First-principles data

| formula | symmetry | case | experiment | method | remark | result |
|---|---|---|---|---|---|---|
| SrGeTe2 | P4/mmm | - | - | LDA | - | CBM effective mass 0.14 m₀ |
| VSn4S6Se4 | P3m1 | - | - | BEEF-vdW | - | magnetization M 0.1 μB/atom |
| C4H9N7 | P21/m | P = 8 GPa | C4H9N7 (P21/m) at ambient pressure: volume 9.42 Å³/atom (273 K, diffraction) | MACE-MPA-0+D3(BJ) (machine-learned potential) | - | V/N 8 A^3/atom |
| Hf2CS | P63/mmc | on the lattice of Hf2CSe | - | PBEsol | - | C33 285.8 GPa; C44 120.8 GPa; isotropic Poisson ratio (VRH) 0.183; polycrystalline P-wave velocity 5.224 km s⁻¹; transverse sound velocity v_t of the polycrystalline aggregate 3.256 km s⁻¹; Debye temperature derived from elastic moduli 429.2 K |
| Ti3VS3Se5 | P3m1 | at the lattice parameters of Mo3VS3Se5 | - | PBEsol+DMFT | - | max. long-lived d moment (PM state) 0.538 Bohr magnetons; maximum short-time (τ = 0) d-shell moment 1.849 Bohr magnetons; quasiparticle mass enhancement factor m*/m_b 1.333 |
| Sr2LuFeO6 | Fm-3m | +1% biaxial strain parallel to (001) | - | MACE-MPA-0 (machine-learned potential) | not the ground state | V/N 13 A^3/atom |
| Bi2Se3 | P21/m | - | Bi2Se3 (tetradymite, R-3m): band gap 0.27 eV (298 K) | HSE06 | - | theoretical E_g^dir 1.556 eV; median energy of optical excitations 3.341 eV |
| Ce2AgAuSn2 | P3m1 | - | - | PBEsol | - | V/N 24 A^3/atom |
| ordered Ta0.5Nb0.5Pd3 | P-6m2 | +1% biaxial strain parallel to (11-20) | - | PBEsol | - | D(E) averaged from about 0.2 eV below to about 0.2 eV above E_F 0.517 states/eV per atom; E_strained − E_unstrained 3.793 meV per atom; mean in-plane stress (negative in compression) 4.035 GPa |
| DyCuPb | F-43m | - | - | PBEsol | doubtful; without LO-TO splitting | highest-frequency Γ mode without LO–TO splitting 150 cm⁻¹ |
| SrMg2InGe | I4mm | - | - | r2SCAN | - | formation energy -0.5 eV/atom |
| ordered Cd0.125Mg0.875S0.75Se0.25 | P3m1 | - | - | HSEsol | - | theoretical energy gap 3.3 eV |
| Pd3Cu7 | C2/m | uniaxial strain ε = +2.4% along [001] | - | r2SCAN | - | D(E) averaged from about 0.2 eV below to about 0.2 eV above E_F 0.309 states/eV per atom; E_strained − E_unstrained 3.525 meV per atom; uniaxial tensile stress (negative in compression) 3.428 GPa |
| Cs5AuO2Te | P4/mmm | uniaxial strain ε = +1.5% along [001] | - | PBEsol | - | V/N 38 A^3/atom |
| InFeGaF6 | C2 | all spins aligned parallel | - | HISS | - | largest on-site spin moment 3.504 Bohr magnetons |
| Nb6ZnBi2 | P-62m | - | - | PBEsol | - | D(E) averaged from about 0.2 eV below to about 0.2 eV above E_F 0.700 states/eV per atom; modulus of rigidity (Hill average) 48.40 GPa; isotropic Young's modulus in the Voigt–Reuss–Hill (VRH) scheme 130.5 GPa; C11 210.6 GPa; C12 129.2 GPa; C13 102.8 GPa |
| Y4FeRuCo2 | Pm | - | - | HSE06 | doubtful: the cells may be in different spin or electronic states, so their differences needn't come from the stated change | magnetization M 0.6 μB/atom |
| MoFe2AuN | P4/mmm | - | - | mBEEF | - | V/N 12 A^3/atom |
| Sr2ZrSnO6 | C2/m | - | - | SOGGA11 | doubtful | hole effective mass m_h* harmonically averaged over directions 2.144 m₀ |
| YScN2 | R-3m | - | - | r2SCAN | - | lattice parameter a 3.330 Å; c-axis length 16.30 Å; ρ 5.149 g/cm^3; mean distance to the closest neighbouring atom 2.333 Å |
| C10H10Cl4N2Pt | C2/m | P = 3 GPa | C10H10Cl4N2Pt (C2/m) at ambient pressure: volume 11.74 Å³/atom (173 K, diffraction) | rVV10 | - | V/N 10 A^3/atom |
| Pt2CoNiAl6 | Pm | +1.5% biaxial strain parallel to (001) | - | r2SCAN | - | V/N 15 A^3/atom |
| ZnAg7 | Fm-3m | - | - | SevenNet-0 (machine-learned potential) | - | V/N 18 A^3/atom |
| Cs4PtO4 | C2/m | -3% biaxial strain parallel to (001) | - | PBEsol | - | V/N 23 A^3/atom |